{"compound": "tungsten zirconium sulfide (WZrS₄)", "system": "sheet, keeping the WMoS₄ lattice", "method": "HSEsol", "computed band gap E_g [eV]": 0.00}
{"compound": "InGa₃Te₂Se₂", "space_group": "P3m1", "system": "biaxial ε_∥ = -2.4%, (0001) plane", "method": "PBE+D3(BJ)", "unit-cell parameter a [angstrom]": 3.896, "unit cell dimension c [angstrom]": 16.71, "density ρ [g cm⁻³]": 5.570, "average nearest-neighbor distance [angstrom]": 2.565, "shortest In–X distance (X in the first shell) [angstrom]": 2.605, "distance from indium to the furthest atom in its first coordination sphere [angstrom]": 2.632}
{"compound": "In2GeSiO7", "space_group": "Cm", "system": "-2.25% biaxial strain in the (001) plane, other dimensions held", "method": "DFT (LDA)", "hole conductivity effective mass (directional harmonic mean) [m_0]": 1.998}
{"compound": "Ba2TiSnO6", "space_group": "P4/mmm", "system": "+1.5% biaxial strain in the (110) plane", "method": "DFT-PBEsol", "strain perpendicular to the (110) plane [%]": -0.958}
{"compound": "cesium lead cadmium chloride (Cs₂PbCdCl₆)", "space_group": "P4/mmm", "method": "PW91", "remark": "doubtful: it includes the strain energy of another functional's geometry", "heat of formation [eV per atom]": -1.55}
{"compound": "TaWCo6", "space_group": "P-6m2", "system": "spins ferromagnetic", "method": "DFT-PBEsol", "density of states N(E) averaged over approximately E_F ± 0.2 eV [states/eV per atom]": 0.967, "maximum atom-resolved spin moment [Bohr magnetons]": 0.000}
{"compound": "chromium titanium vanadium carbide (CrTi₂VC₄)", "space_group": "C2/m", "system": "biaxial ε_∥ = +1.6%, (100) plane", "method": "DFT-r2SCAN", "mean atomic volume [Å³ per atom]": 9.5}
{"compound": "CsRbSiBrI₅", "space_group": "Imm2", "method": "DFT-r2SCAN", "computed E_g^dir [eV]": 0.573}
{"compound": "L1₂-ordered AgPt₃", "system": "-3% axial strain in the [001] direction", "method": "DFT-r2SCAN", "density of states N(E) averaged over approximately E_F ± 0.2 eV [states/eV per atom]": 0.864, "mean Fermi velocity ⟨v_F⟩ [10⁵ m/s]": 4.353, "total energy per atom referenced to zero strain [meV atom⁻¹]": 4.762, "axial stress under uniaxial loading (tensile positive) [GPa]": -2.916}
{"compound": "strontium silicide (SrSi₂)", "space_group": "P4₁32", "method": "DFT-PBE", "remark": "without LO-TO splitting", "highest-frequency Γ mode without LO–TO splitting [cm-1]": 400}
{"compound": "MgZrInC", "space_group": "P-6m2", "method": "SevenNet-l3i5 (machine-learned potential)", "C44 [GPa]": 13.90, "Voigt-Reuss-Hill Poisson ratio ν_VRH": 0.304, "aggregate compressional wave velocity V_P [km/s]": 4.284, "shear sound speed (polycrystalline) [km/s]": 2.275, "Θ_D (elastic) [K]": 285.0}
{"compound": "scheelite-type PbWO₄", "system": "6 GPa", "method": "HSE06@PBE", "computed band gap E_g [eV]": 4.20, "experiment": "PbWO4 (I41/a) at ambient pressure: optical gap 3.8 eV (Urbach fit of room-temperature absorption edge)"}